According to DFT-PBEsol, a (001) slab of Ag (18.2 Å film) has a mean nearest-neighbour distance of 2.851 Å, a film thickness t from the outermost nuclear positions of 16.16 Å and a shortest interatomic distance of 2.835 Å.
According to DFT-r2SCAN, a (110) slab of Heusler MnRh2Sn (4.4 Å film) has a magnetic moment of 1.2 μB/atom.
At the DFT-PBEsol level, the (001) surface of α-cristobalite SiO2 (P41212) (5.3 Å film) shows an E_vac − E_VBM of 7.9 eV. Experimentally, SiO2 (amorphous) has an ionisation energy of 9.4 eV.
According to vdW-DF2, a Mo_Ta center in Ta2O5 (Cmmm) (1 in 8) has a net magnetic moment of the simulation cell (spin only) of 1 μ_B and a largest atomic spin magnetic moment of 0.718 μ_B.
At the PET-OMat-S (machine-learned potential) level, a V_Te^0 center (next to 3 Bi and 3 Sn) in SnBiSbTe4 (R3m) (28-atom cell, from the pure elements) (remark: doubtful: it includes the strain energy of another functional's geometry) shows a defect formation energy of 1.7 eV.
At the PBE+D3 level, a V_Ca^0 center in CsCaBr3 (P6_3/mmc) (30-atom cell) (remark: doubtful: the cell's symmetry or starting geometry may have kept it from a lower structure) shows a largest atomic spin magnetic moment of 0.166 μ_B.
According to PW91, a (11-20) slab of Pb2SnSSe2 (P3m1) (8.6 Å film) has an electron affinity (EA) of 3.5 eV.
According to PBE+D3(BJ), CdI2-type SnSe2 has an atomic volume of 26 Å^3/atom. In the lab, it shows a volume of 25.74 Å³/atom (diffraction).
According to DFT-r2SCAN, Pb4TeS2Se (Pmmm) has an avg. distance from Te to its 6 NNs of 3.145 Å.
According to optB86b-vdW, L12 TiZn3 (Pm-3m) (remark: doubtful: it includes the strain energy of another functional's geometry) has a formation enthalpy of -0.2 eV per atom.
According to DFT-PBEsol, a (010) slab of Zr2NiZnGe2 (Immm) (7.7 Å film) has a mean nearest-neighbour distance of 2.578 Å, a film thickness t from the outermost nuclear positions of 6.021 Å and a shortest interatomic distance of 2.475 Å.
At the rev-vdW-DF2 level, a V_In^0 center (site 3 of 6) in In2PAs (P1) (24-atom cell, from the pure elements) (remark: doubtful: it includes the strain energy of another functional's geometry) shows a defect formation energy of 2.8 eV.
According to rev-vdW-DF2, an As_S center (site 5 of 6) in WTiMoS6 (P3m1) (16.7% As) has a mean density of states in a window of roughly ±0.4 eV centred on EF of 0.504 states/eV per atom.
At the DFT-PBEsol level, a Cu_i^0 center in gamma-In2Se3 (30-atom cell) shows a maximum host-atom displacement of 0.673 Å.
At the DFT-PBE level, a (100) slab of LiP5 (Pna2_1) (15.7 Å film) shows a surface energy σ of 0.6 J/m^2.
At the DFT-PBE level, CrFeO3 (R-3) shows a largest atomic spin magnetic moment of 3.506 μ_B.
At the DFT-r2SCAN level, a Cl_Se center in rocksalt SrSe (Fm-3m) (1 in 16) shows an energy of substitution of 0.8 eV.
At the DFT-PBE level, Ge4SnSiN8 (I-4) shows a mass density of 5.431 g/cm3, a mean nearest-neighbour distance of 1.838 Å, a cell parameter a of 6.943 Å, a unit-cell parameter c of 6.969 Å, an avg. distance from Si to its 4 NNs of 1.800 Å and an avg. distance from Sn to its 4 NNs of 2.000 Å.
At the DFT-PBE level, infinite-layer SrFeO2 (P4/mmm) shows a cell parameter a of 3.910 Å and a unit-cell parameter c of 3.540 Å. In the lab, it shows a = 3.991, c = 3.475 Å (diffraction).
According to PET-OMat-S (machine-learned potential), the (100) surface of Hf4N3 (I4/mmm) (4.5 Å film) has a surface energy σ of 1.6 J/m^2.
According to HSE06@PBE, a (11-20) thin film of MgZn4S5 (about 8 Å thick (on the ordered crystal's own axes)) has a theoretical smallest valence-to-conduction band gap at the same k-point of 3.742 eV.
At the SevenNet-0 (machine-learned potential) level, CdMgZn4Se6 (P3m1) shows a bulk elastic modulus of 51 GPa.
According to DFT (LDA), MnFeO3 (R3c) (remark: not the ground state) has a magnetic moment of 0.0 μB/atom.
According to r2SCAN+D3(BJ), a V_W^0 center (next to 3 S and 3 Se) in W2Mo3S3Se7 (Cm) (30-atom cell) has a net magnetic moment of the simulation cell (spin only) of 0.001 μ_B and a largest atomic spin magnetic moment of 0.001 μ_B.
According to DFT (LDA), Si4Ge3C (P-43m) has a formation enthalpy of 0.2 eV per atom.
At the DFT-PBEsol level, the (111) surface of L12 Fe3Ga (Pm-3m) (8.3 Å film) shows a mean density of states in a window of roughly ±0.2 eV centred on EF of 0.990 states/eV per atom, a spin polarization around the Fermi energy of -30.62 % and a largest atomic spin magnetic moment of 2.401 μ_B.
At the DFT-PBEsol level, In2AlSb3 (P3m1) shows an atomic volume of 33 Å^3/atom.
According to PBE+D3, the (001) surface of CdSbS2Cl (Pnma) (19.2 Å film) (remark: doubtful: it includes the strain energy of another functional's geometry) has a surface energy σ of 0.4 J/m^2.
At the rSCAN level, InGa2PAs2 (P3m1) shows a theoretical maximum gap around the Fermi energy of 0.391 eV and a theoretical ε(lowest unoccupied) − ε(highest occupied) of 0.391 eV.
According to DFT-PBE, a Ta_i^0 center in TaWMo2S8 (Pmm2) (24-atom cell, from the pure elements) (remark: doubtful: it includes the strain energy of another functional's geometry) has a defect formation energy of 0.2 eV.
According to SCAN, a Cd_Hg center in potarite (PdHg) (1 in 16) has a mean density of states in a window of roughly ±0.4 eV centred on EF of 0.283 states/eV per atom.
At the DFT-PBE level, a (110) slab of zincblende BN (6.4 Å film) shows an electron affinity (EA) of 4.3 eV. Measurements on BN (cubic, F-43m) find an electron affinity of -0.3 eV.